Calculated properties

Formula	Symmetry	System	Functional	Average volume per atom [Å^3/atom]	experiment
intermetallic MgNi$_{47}$Cu$_{16}$	I4/mmm, #139	-	r2SCAN	11	-
ordered ScTa$_{0.25}$Nb$_{0.75}$P$_2$O$_{12}$S	P1, #1	-	r2SCANh	14	-
Ir3B2	Fdd2	-	PBEsol	12	-
silver cadmium tin selenide Ag$_4$Cd$_3$Sn$_2$Se$_9$	P1, #1	-	r2SCAN+rVV10	28	-
yttrium thorium nitride Y$_5$ThN$_6$	C2/m, #12	-	r2SCAN	15	-
otavite (CdCO$_3$)	R$\bar{3}$c, #167	-	r2SCAN+rVV10	11	volume = 11.39 Å³/atom (diffraction)
nickel tantalum oxide NiTa$_2$O$_6$	P$\bar{1}$, #2	-	r2SCAN+U	12	NiTa2O6 (P42/mnm): volume = 11.33 Å³/atom (diffraction)
Ca2CuAl	Fm-3m	-	r2SCAN+rVV10	24	-
K$_2$NaBP$_2$	C2/m, #12	-	HSE06+D3	25	volume = 27.16 Å³/atom (diffraction)
Ti4MoC5	R-3m	-	revTPSS	10	-
MoN	P63/mmc	-	PBEsol	10	MoN (P63mc): volume = 10.01 Å³/atom (diffraction)
Hf3Sb	I-4	no spin	r2SCAN	22	-
As$_2$O$_5$	C2/c, #15	no spin	r2SCAN	11	As2O5 (P212121): volume = 12.07 Å³/atom (diffraction)
alpha-LiAlO$_2$	-	-	r2SCAN	8	LiAlO2 (P41212): volume = 10.52 Å³/atom (diffraction)
rutile TiO$_2$	P4$_2$/mnm, #136	-	r2SCAN+rVV10	10	volume = 10.41 Å³/atom (diffraction)
tin molybdenum telluride Sn$_{15}$MoTe$_{16}$	Im$\bar{3}$m, #229	-	r2SCAN+rVV10	31	-
cobalt titanium oxide CoTi$_2$O$_5$	Cmcm, #63	-	HSE06	11	-
alpha-MoB$_2$	P6/mmm, #191	-	r2SCAN	9	volume = 8.14 Å³/atom (diffraction)
ZrTe$_2$S	P2$_1$/m, #11	-	rev-vdW-DF2	27	-
rubidium molybdenum chloride Rb$_3$Mo$_2$Cl$_9$	P6$_3$/mmc, #194	-	r2SCAN+U+rVV10	27	volume = 27.00 Å³/atom (diffraction)
intermetallic SrPd$_2$Zn$_2$	I4/mmm, #139	-	r2SCAN+rVV10	20	-
SrGaN	P4/nmm	-	r2SCAN	19	-
Lu16Cu15CrO48	P1	-	r2SCAN+U	11	-
RhSbSe	P2$_1$3, #198	-	HSE06	20	-